Simulation summary

With r²SCAN, we obtain for Cd6 Hg1 S3 Te4 (space group R3m) a cell length a of 4.435 angstrom, a c-axis length of 76.11 angstrom, a density of 5.693 g/cm³ and an average nearest-neighbor distance of 2.665 angstrom.
With r2SCAN+D3(BJ), we obtain for Ge1 Pd2 S6 (space group C2/m) a density of 4.579 g/cm³, an average nearest-neighbor distance of 2.376 angstrom, a cell length a of 14.76 angstrom, a unit-cell parameter b of 3.463 angstrom, a c-axis length of 6.941 angstrom and a ∠(a, c) of the conventional cell of 102.4 degrees.
With OFR2, we obtain for Al1 Cu4 Sc5 (space group P4/mmm) (remark: doubtful: it includes the strain energy of another functional's geometry) an E_f of -0.31 eV/atom.
With HSE, we obtain for AgScSiSe4 (space group I-4) a cell volume per atom of 26.4 A^3/atom.
Calculations on Co7 Mo3 Nb1 W2 (space group R3m) with r²SCAN yield a cell volume per atom of 13.0 A^3/atom.
With r2SCAN+D3(BJ), we obtain for Bi4 In1 Se7 (space group P-3m1) (under biaxial strain of +2% in the (0001) plane) an elastic strain energy of 4.438 meV/atom and an average in-plane stress (tensile positive) of 1.317 GPa.
With DFT-LDA, we obtain for Hf8 Pd1 Ru3 (space group P4/mmm) an average DOS within approximately ±0.4 eV of the Fermi level of 0.889 states/eV per atom.
With r²SCAN, we obtain for La1 Pd1 Si2 (space group Cmcm) (under biaxial strain of +0.75% in the (001) plane) a cell volume per atom of 19.9 A^3/atom.
Calculations on 211 MAX phase Hf2AlC with r²SCAN yield a density of 9.936 g/cm³, an average nearest-neighbor distance of 2.446 angstrom, a cell length a of 3.264 angstrom, a c-axis length of 14.34 angstrom and an average nearest-neighbor distance at the 3-coordinate Hf site of 2.261 angstrom. In experiments on it, the density is 9.94 g/cm³ (theoretical density from lattice parameters) and a = 3.276, c = 14.363 Å.
Calculations on TiRu7 (space group Fm-3m) with GGA-PBEsol yield a cell volume per atom of 13.5 A^3/atom.
With LAK, we obtain for S1 Sc2 (space group P6_3mc) (at 1 gigapascals) an average DOS within approximately ±0.2 eV of the Fermi level of 0.895 states/eV per atom.
Calculations on Bi1 Ge1 Li1 Te3 (space group P3m1) with rev-vdW-DF2 (remark: doubtful) yield an electron effective mass m* of 0.29 mₑ.